First-principles data

When trigonal Al6PAs2Sb3 (P3m1) (+1.5% biaxial strain in (0001), no Poisson relaxation) is calculated with M05, the calculated band gap E_g is 1.50 eV.
We ran PBEsol on rock-salt TaC (Fm-3m) (+1.5% shear strain between [001] and [110]) and found that its N(E) within ~0.2 eV of E_F is 0.310 states/eV per atom, its Fermi velocity averaged over the Fermi surface is 9.520 10⁵ m/s, its ħω_p (directional average) is 8.314 eV, its (ρλ)_avg over directions is 6.919 10⁻¹⁶ Ω m², its strain energy is 1.521 meV per atom and its shear component of the stress tensor is 2.968 GPa. Experimentally, unstrained TaC (Fm-3m) has a plasma energy of 7.9 eV (fit to optical phase data).
We ran r2SCAN+rVV10 on Sr2MnZnO2Se2 (Cm) and found that its largest single-site spin moment (m_max) is 3.900 Bohr magnetons.
We ran BEEF-vdW on hexagonal Nb4InZnC2 (P-6m2) and found that its atomic volume is 15.4 Å³/atom.
When trigonal In4Al2As3P3 (P3m1) is calculated with r²SCAN, the conduction-band effective mass is 0.10 m_e.
When rhombohedral Na3MnH6 (R-3) ((11-20) plane strained biaxially by -3.6%) is calculated with HSEsol, the largest single-site spin moment (m_max) is 1.705 Bohr magnetons, the strain energy is 6.549 meV per atom and the average in-plane stress (σ_xx + σ_yy)/2 (tensile > 0) is -2.912 GPa.
We ran PBEsol on trigonal MgYAlSn2 (P3m1) and found that its atomic volume is 25.5 Å³/atom.
When K2PbI4 (C2/m) is calculated with HSE06, the enthalpy of formation is -1.30 eV/atom.
We ran PET-MAD-S 1.6+D3(BJ) (machine-learned potential) on monoclinic ordered AlTe0.75S0.25 (Cm) and found that its bulk modulus is 26 GPa.
When orthorhombic ordered Mg0.75Cd0.25Se (Cmmm) (at the lattice parameters of Mg3ZnSe4) is calculated with PBEsol (remark: doubtful), the static k value is 17.6.
When orthorhombic ordered ScP0.8As0.2 (Immm) is calculated with SevenNet-l3i5 (machine-learned potential), the atomic volume is 19.2 Å³/atom.
We ran PBEsol on tetragonal SrAl4 (I4/mmm) and found that its C44 is 18.27 GPa, its ν_H is 0.321, its polycrystalline longitudinal elastic wave velocity v_l is 5.457 km s⁻¹, its speed of sound (shear waves, polycrystal) is 2.803 km s⁻¹ and its Θ_D (elastic) is 334.7 K.
When SeTe2 (P1) (+0.5% biaxial strain in the (001) plane) is calculated with SCAN, the calculated minimum direct band gap is 0.793 eV.
When tetragonal BaVNiP2 (I-4m2) is calculated with r²SCAN, the net spin moment is 0.21 μB per atom.
We ran HSEsol+SOC on rhombohedral BaCu2In (R-3m) (at the lattice parameters of BaPt2In) and found that its N(E) within ~0.2 eV of E_F is 0.567 states/eV per atom and its Fermi velocity averaged over the Fermi surface is 5.279 10⁵ m/s.
We ran r²SCAN on tetragonal AlCu3 (P4/mmm) and found that its atomic volume is 12.1 Å³/atom.
When monoclinic Sr3Mg2CoO6 (C2) is calculated with r²SCAN, the crystal density is 4.239 g cm⁻³, the average nearest-neighbour interatomic distance is 2.060 Å, the unit cell dimension a is 9.823 Å, the unit-cell parameter b is 5.685 Å, the lattice constant c is 6.543 Å and the β (conventional cell) is 90.02 °.
We ran r²SCAN on trigonal Ba2CaSe3 (P-3m1) and found that its conduction-band effective mass is 0.42 m_e.
We ran r2SCANh on hexagonal TiClI3 (P6_3mc) (under 6 GPa pressure) and found that its calculated band gap E_g is 2.02 eV.
We ran PBEsol on rhombohedral CsIrO2 (R-3m) and found that its bulk modulus is 130 GPa.
When orthorhombic CsCuS (Cmcm) is calculated with r²SCAN, the calculated band gap E_g is 1.81 eV.
We ran HISS on monoclinic Sr2Bi2O2Te3 (C2/m) and found that its atomic volume is 28.4 Å³/atom.
We ran HSE06 on LaCo2SiAs (I4mm) (remark: doubtful: the cell isn't fully relaxed) and found that its enthalpy of formation is -0.74 eV/atom.
We ran r²SCAN on tetragonal ordered In0.5Al0.5Sb (P4/mmm) (remark: doubtful: it relaxed to a cell whose proportions differ from the given one's by over 8%) and found that its calculated band gap E_g is 0.00 eV.
We ran optB88-vdW on orthorhombic YWN3 (Cmcm) and found that its enthalpy of formation is -1.35 eV/atom.
When tetragonal ordered W0.5Mo0.5Pt (P4/mmm) is calculated with SOGGA, the N(E) within ~0.2 eV of E_F is 0.833 states/eV per atom, the Fermi velocity averaged over the Fermi surface is 4.201 10⁵ m/s, the Hill shear modulus is 167.8 GPa, the Young's modulus (Voigt–Reuss–Hill average) is 429.1 GPa, the C11 is 648.0 GPa and the C12 is 96.21 GPa.
When β-Si3N4 (P63/m) is calculated with LDA, the atomic volume is 10.2 Å³/atom. Measurements on Si3N4 (P63/m) find a volume of 10.39 Å³/atom (150 K, diffraction).
We ran LAK on tetragonal Ru3Ga (I4/mmm) (at the lattice parameters of Mn3Ga) and found that its N(E) within ~0.2 eV of E_F is 1.339 states/eV per atom and its Fermi velocity averaged over the Fermi surface is 3.117 10⁵ m/s.
When tetragonal Ta2Cu (I4/mmm) is calculated with revTPSS, the N(E) within ~0.2 eV of E_F is 0.736 states/eV per atom and the Fermi velocity averaged over the Fermi surface is 4.833 10⁵ m/s.
We ran MACE-MPA-0 (machine-learned potential) on rhombohedral Mo2N (R-3m) (under 8 GPa pressure) (remark: without LO-TO splitting) and found that its highest optical phonon frequency at Γ is 524 cm⁻¹.
We ran r²SCAN on orthorhombic WCo2B4 (Immm) and found that its crystal density is 10.07 g cm⁻³, its average nearest-neighbour interatomic distance is 1.926 Å, its unit cell dimension a is 3.011 Å, its unit-cell parameter b is 3.056 Å, its lattice constant c is 12.36 Å and its mean distance between the tungsten site and the 12 closest atoms is 2.365 Å.
We ran HSE06 on rhombohedral BaCuZnIn (R3m) and found that its calculated band gap E_g is 0.00 eV.